First-principles data

We ran LAK on wurtzite AlP (10$\bar{1}$0) (P6$_{3}$mc, no. 186) (16.7 Å thick film) and found that its ionization energy is 6.11 eV.

As measured, the (110) surface of GaP (F-43m) has an ionisation energy of 6.01 eV ((110) face). We ran PBE+D4 on GaP (110) (5.8 Å thick film) and found that its ionization energy is 5.33 eV.

We ran PBE on a slab model of the (11$\bar{2}$0) surface of SrAl$_{2}$Si$_{2}$ (roughly 8 angstroms thick, using the ordered phase's crystallographic axes) and found that its ionization energy is 3.74 eV.

As measured, SiO2 (amorphous) has an ionisation energy of 9.4 eV. When α-quartz SiO$_{2}$ (0001) (12.7 Å thick film) is calculated with PBEsol, the ionization energy is 8.36 eV.

We ran PBE+D3(BJ) on an isolated sheet of Ga$_{2}$SeS (P$\bar{3}$m1, no. 164) (1-layer slab) (remark: doubtful) and found that its ionization energy is 5.92 eV.

Experimentally, CdSe (P63mc) has an ionisation energy of 6.62 eV (photoemission). We ran LDA on wurtzite CdSe (10$\bar{1}$0) (14.9 Å thick film) and found that its ionization energy is 5.87 eV.

We ran PBE+D3(BJ) on an isolated sheet of IrBr$_{3}$ (C2/m, no. 12) (layer count 2) and found that its ionization energy is 5.61 eV.

When zinc blende SiGe (110) (d$_{slab}$ = 5.9 Å, hydrogen termination) is calculated with WC, the ionization energy is 4.68 eV.

We ran HSE06@PBE on rock salt MgS (001) (Fm$\bar{3}$m, no. 225) (13.1 Å thick film) and found that its ionization energy is 6.20 eV.

We ran LDA on a slab model of the (001) surface of PbS (approximately 15 Å thick) and found that its ionization energy is 4.43 eV.

We ran PBE on TiBrCl (100) (P4/nmm, no. 129) (9.2 Å thick film) (remark: doubtful: the cells may differ in a second way, such as a distortion that only some of them made, so their differences needn't come from the stated change) and found that its ionization energy is 3.63 eV.

When an isolated sheet of WMoS$_{4}$ (Pmmn, no. 59) (layer count 2) is calculated with PBE, the ionization energy is 5.25 eV.

We ran PBEsol on the (100) surface of tetragonal YOF (P4/nmm) (9.5 Å film) and found that its ionization energy is 4.95 eV.

When a (001) slab of ferruccite (NaBF$_{4}$) (Cmcm, no. 63) (6.9 Å thick film) is calculated with PBE, the ionization energy is 9.22 eV.

When an isolated sheet of In$_{4}$Se$_{3}$S (C2/m, no. 12) (layer count 2) is calculated with PBE+D3(BJ), the ionization energy is 5.72 eV.

We ran LDA on monoclinic Ga$_{2}$O$_{3}$ (001) (22.6 Å thick film) and found that its ionization energy is 7.16 eV.